Q: What does rVV10 give for a neutral O vacancy (site 2 of 6) in NbO8Zr3 [Pmm2, #25] (24-atom cell, from the pure elements) (remark: doubtful: it includes the strain energy of another functional's geometry)?
A: The E_f is 6.0 eV.

In experiments on Mo0.5W0.5Se2 (monolayer, P63/mmc), the optical gap is 1.65 eV (monolayer, 12 K, photoluminescence).
Task: estimate the PBE result for ordered Mo0.5W0.5Se2 [C2/m, #12].
Answer: calculated energy gap 0.8 eV